Compound	Symmetry	Case	Method	Remark	Computed smallest direct gap [eV]	experiment
ZnO	-	(10-10) slab, ~11 Å thick, outermost Zn replaced by Cd	HSE06@PBE	-	1.984	-
trigonal AlGaCu2O4	P-3m1	(10-10) slab, 12.6 Å thin film	DFT-LDA	-	1.415	-
rhombohedral AlInPSb	R3m	(11-20) slab, 10.5 Å thin film	rev-vdW-DF2	-	0.744	-
rhombohedral ordered InTe0.5Se0.5	R3m	two-dimensional (2D) nanosheet, 3L	PBEsol+D3(BJ)	-	0.567	-
YSc2In2N5	C2/m	(110) surface, 9.4 Å film	rev-vdW-DF2	-	0.546	-
orthorhombic Sb2Se3	Pnma	two-dimensional (2D) nanosheet, 2L	HSE06@PBE	-	1.333	bulk Sb2Se3 (Pnma): smallest direct gap 1.22 eV
wurtzite ZnTe	P63mc	(11-20) slab, 6.5 Å thin film	DFT (PBE)	-	2.170	ZnTe (P63mc): optical gap 3.13 eV (nanostructure, 1.5 nm, (11-20) face, UV-Vis absorption)
monoclinic Sn2PbO3	P21/m	two-dimensional (2D) nanosheet, 1L	rev-vdW-DF2	-	2.583	-
beta-AlGaO3	C2/m	(100) slab, 5.9 Å thin film	PBE0@PBE	-	5.458	AlGaO3 (alloy, R-3c): band gap 6.45 eV (film, XPS energy-loss onset)
tetragonal Ti2LaKO6	I-42m	-	PBE0	-	4.223	-
3R-MoS2	R3m	sheet, 2 layers	rVV10	-	1.555	-
Na2S	-	(111) slab, ~11 Å thick, outermost Na replaced by K	BLYP	doubtful	2.253	-
InSb	-	(110) slab, film thickness ~11 Å	r2SCAN meta-GGA	-	1.025	-
rhombohedral AlInO3	R3c	(11-20) slab, 10.4 Å thin film	PBE+D3	-	1.724	-
monoclinic ordered Sn0.75Ge0.25Se	Cm	two-dimensional (2D) nanosheet, 2L	HSE06 hybrid DFT	-	0.823	-
monoclinic SnZrS4	P2/m	two-dimensional (2D) nanosheet, 1L	HSE06 hybrid DFT	-	1.797	-
tetragonal AlLiO2	P41212	(001) slab, 9.4 Å thin film	HSE06@PBE	-	5.454	-
rhombohedral BiNaS2	R-3m	(11-20) slab, 8.1 Å thin film	revPBE+D3(BJ)	-	2.122	BiNaS2 (alloy, Fm-3m): band gap 1.4 eV (nanostructure, optical absorption)
BiSbS3	R3m	-	HSE06@PBE	-	0.806	-
β-HgS	F-43m	(110) surface, 8.3 Å film	DFT (PBEsol)	-	0.714	HgS (F-43m): optical gap 0.54 eV (film, absorption edge from transmission and reflection)
trigonal Ga2BAs3	P3m1	(11-20) slab, 3.9 Å thin film	HSE06 hybrid DFT	-	2.444	-
coloradoite (HgTe)	-	(110) slab, 7.1 Å thin film	HSE06 hybrid DFT	-	1.318	bulk HgTe (zincblende, F-43m): band gap 0.0 eV (298 K, zero-gap, direct)
cubic InN	F-43m	(110) slab, 10.7 Å thin film	DFT (PBE)	-	0.437	bulk InN (zincblende, F-43m): band gap 0.61 eV (direct)
rhombohedral SnSb2Te4	R-3m	two-dimensional (2D) nanosheet, 2L	HSEsol	-	0.527	-